First-principles data

Task: estimate the PET-OMat-S (machine-learned potential) result for PdTe₅ [C2/m] (-2% equibiaxial strain in (001)).
Answer: volume 29.0 Å3/atom

Task: estimate the HSE06 result for NiRhAl2 [Fm-3m].
Answer: average DOS within approximately ±0.2 eV of the Fermi level 0.479 states/eV per atom, average v_F 6.160 10⁵ m/s, C11 165.2 GPa, C12 203.7 GPa and C44 112.4 GPa

Q: What does r2SCAN give for BaOsPtO6 [P-31c]?
A: The spin polarisation near the Fermi level is 97.51 % and the highest spin moment of any atom is 1.463 μ_B.

Q: What does GLLB-SC give for SiO₂ [Cc]?
A: The calculated minimum direct band gap is 10.15 eV.
When SiO2 (P42/mnm) is measured, the optical gap is 8.75 eV (single crystal, 290 K, optical absorption threshold).